Calculated properties

trigonal MnPdFe2 (#156), (0001) plane strained biaxially by +1% by SevenNet-l3i5 (machine-learned potential) (remark: not the ground state) => E_strained − E_unstrained 4.369 meV/atom, average in-plane normal stress (+ tensile, − compressive) 5.164 GPa
Ba2PbSnO6 (Fm-3m) by GGA-PBEsol (remark: doubtful) => min. optical phonon freq. at Γ (imag. as negative) -134.6 cm⁻¹
Pt (Fm-3m), at 4.5 GPa by GGA-PBE => volume per atom 15.3 Å³/atom [expt.: Pt (Fm-3m) at ambient pressure: volume = 15.09 Å³/atom (diffraction)]
VW3Se6Te2 (Pm) by PBE+D3(BJ) (remark: doubtful) => near-Fermi-level density of states (DOS, window half-width ≈ 0.4 eV) 0.289 states/eV per atom
trigonal Mo3WHf2N6 (#156), at 6 GPa by GGA-PBEsol => volume per atom 10.2 Å³/atom
tetragonal AlAsS2Se2 (#81), uniaxial [110] strain of +2%, laterally clamped by HSE06@PBE => computed direct gap Eg,dir 2.009 eV
cubic ZrSrO3 (#221), at 20 GPa by GW (G0W0@PBE) => computed electronic band gap 5.22 eV
orthorhombic Mn2LuBaO6 (#65) by PBE+U => net magnetic moment μ 0.70 μ_B/atom